Computed values

Formula; Space group; System; Functional; Remark; Result; measured
(11-20)-oriented rhombohedral RhPt3 surface; R-3m, rhombohedral; 4.1 Å slab; PBEsol; -; density of states within about 0.2 eV of the Fermi level 2.613 states/eV per atom; -
ScTiAl6; P4/mmm; neutral Al vacancy (next to 8 Al, 2 Sc and 2 Ti), 32-atom cell; HSE12s; -; density of states within about 0.4 eV of the Fermi level 0.300 states/eV per atom; -
trigonal SrRuIrO6; P312, trigonal; neutral krypton interstitial defect (Kr(i)), simulation box of 27 atoms; PBEsol; doubtful: the moment doesn't fit the electron count, so bands are partly filled on this k-mesh; "density of states within about 0.4 eV of the Fermi level 0.601 states/eV per atom; spin polarisation near the Fermi level 6.32 %; net spin moment of the cell 2.63 μB; largest spin moment on one atom 0.649 μB"; -
monoclinic Sn11Si; C2, monoclinic; -; HSE06; -; volume 30 Å³ per atom; -
Hg3Zn2Te5; R3m; (11-20) surface, 4.5 Å film; r²SCAN; -; surface energy 0.1 J/m²; -
thortveitite (scandium pyrosilicate); -; -; r²SCAN; -; "shear modulus (Hill average) 78.22 GPa; Young's modulus (Hill average) 203.8 GPa; Poisson's ratio (Hill average) 0.303; longitudinal speed of sound in a polycrystal 9.063 km/s; transverse speed of sound in a polycrystal 4.819 km/s; elastic Debye temperature 708.9 K"; Young's modulus = 229 GPa (beta (type C), ceramic, 300 K, nanoindentation)
trigonal ordered Cs0.5K0.5ZnAs; P-3m1, trigonal; neutral copper interstitial defect (Cu(i)), 24 atoms per supercell, pure elements as reference; r²SCAN; doubtful; formation energy 2.0 eV; -
monoclinic gadolinium sesquichloride; C2/m, monoclinic; neutral gadolinium interstitial (Gd(i)), simulation box of 30 atoms; HSE06+SOC; doubtful; "computed widest gap near the Fermi level 0.395 eV; computed gap between filled and empty levels 0.395 eV; net spin moment of the cell 93.37 μB; largest spin moment on one atom 7.274 μB; largest orbital moment on one atom, in size 0.045 μB"; undoped Gd2Cl3 (C2/m): band gap = 0.85 eV (from slope of log resistivity vs 1/T, resistivity versus temperature)
(100)-oriented tetragonal CaAl2Se4 surface; I422, tetragonal; 11.2 Å slab; SCAN; -; ionization potential 6.4 eV; -
Pt8Al; -; (100) thin film, around 8 Å thick, {110} surface in the parent cubic setting; HSE06; -; density of states within about 0.2 eV of the Fermi level 0.721 states/eV per atom; -
trigonal manganese disulphide; P-3m1, trigonal; -; LDA (VWN); -; net magnetic moment 1.0 μB per atom; -
trigonal Hf6PtSe2; P31m, trigonal; phosphorus at the selenium position (P(Se)), substitution level 1/12; PBEsol; -; substitution energy -0.9 eV; -
TaRu; Cmmm; -; v2-sregTM; -; "density of states within about 0.2 eV of the Fermi level 0.857 states/eV per atom; mean Fermi velocity 4.481 10⁵ m/s"; -
hexagonal Hf5Pt3; P63/mcm, hexagonal; neutral hafnium vacancy (V(Hf)) (5-fold site), simulation box of 32 atoms; r2SCAN+SOC; -; density of states within about 0.4 eV of the Fermi level 0.804 states/eV per atom; -
edgarite (Nb3FeS6); -; neutral hydrogen interstitial defect (H(i)), simulation box of 40 atoms; HSE06; doubtful: the cells may be in different spin or electronic states, so their differences needn't come from the stated change; "net spin moment of the cell 14.74 μB; largest spin moment on one atom 3.368 μB"; -
delafossite CuInO2; R-3m; Ir substituting for Cu, 1 in 13; AM05; doubtful: it includes the strain energy of another functional's geometry; substitution energy 3.2 eV; -
orthorhombic ordered Sc0.2In0.4Al0.4N; Imm2, orthorhombic; cadmium at the aluminum position (Cd(Al)), substitution level 1/10; PET-OMat-S (machine-learned potential); -; substitution energy 4.4 eV; -
trigonal Pt2In3; P-3m1, trigonal; molybdenum at the indium position (Mo(In)) (6-fold site), substitution level 1/18; r²SCAN; -; "density of states within about 0.4 eV of the Fermi level 0.292 states/eV per atom; spin polarisation near the Fermi level 11.42 %; net spin moment of the cell 3.122 μB; largest spin moment on one atom 2.482 μB"; -
Zr5Ga3; -; (101) thin film, about 7 Å thick, with silicon in place of the outermost gallium; PBEsol; -; density of states within about 0.2 eV of the Fermi level 1.135 states/eV per atom; -
A15 Nb3Al; Pm-3n; Pb substituting for Nb, 1 in 24; r²SCAN; -; density of states within about 0.4 eV of the Fermi level 0.951 states/eV per atom; -
monoclinic ordered W0.25Mo0.75S0.5Se1.5; Pm, monoclinic; tantalum at the molybdenum position (Ta(Mo)) (site 2 of 3), substitution level 1/6; rVV10; doubtful: the moment doesn't fit the electron count, so bands are partly filled on this k-mesh; "net spin moment of the cell 0.656 μB; largest spin moment on one atom 0.118 μB"; -
(0001)-oriented rhombohedral Rh4NiSi2 surface; R-3m, rhombohedral; 13.1 Å slab; HSE06; -; computed band gap 0.0 eV; -
(11-20)-oriented WC-type hafnium monosulfide surface; -; 6.7 Å slab; LDA; doubtful: it includes the strain energy of another functional's geometry; surface energy 2.1 J/m²; -
rhombohedral CaHf4S8; R-3m, rhombohedral; -; r²SCAN; -; "lattice constant a 7.226 Å; lattice constant c 19.95 Å"; -
PtZn; Pmmn; -; LDA; -; density of states within about 0.4 eV of the Fermi level 0.325 states/eV per atom; -
hexagonal V4AlC2P; P-6m2, hexagonal; -; SevenNet-l3i5 (machine-learned potential); without LO-TO splitting; highest zone-center phonon frequency 578 cm⁻¹; -
Ag6Cu; R-3m; (11-20) surface, 4.3 Å film; PBEsol; doubtful; density of states within about 0.2 eV of the Fermi level 0.387 states/eV per atom; -
RuNi8; I4/mmm; neutral Ru-on-Ni antisite (next to 11 Ni and 1 Ru), 27-atom cell; r2SCAN+rVV10; doubtful; net spin moment of the cell 22.95 μB; -
monoclinic ordered Sn0.5Ge0.5Bi2Te4; P2/m, monoclinic; 2D sheet, 1-layer; r²SCAN; doubtful: it includes the strain energy of another functional's geometry; formation energy -0.2 eV per atom; -
(11-20)-oriented trigonal Pb2SnSeTe2 surface; P3m1, trigonal; 8.9 Å slab; MS0; -; computed smallest direct gap 1.140 eV; -
trigonal Sn3S5Se; P31m, trigonal; -; r2SCAN+D3(BJ); -; hole mass (harmonic mean over directions) 1.371 m_e; -
monoclinic Li2CaBr4; C2/m, monoclinic; -; PBEsol; -; formation energy -1.9 eV per atom; -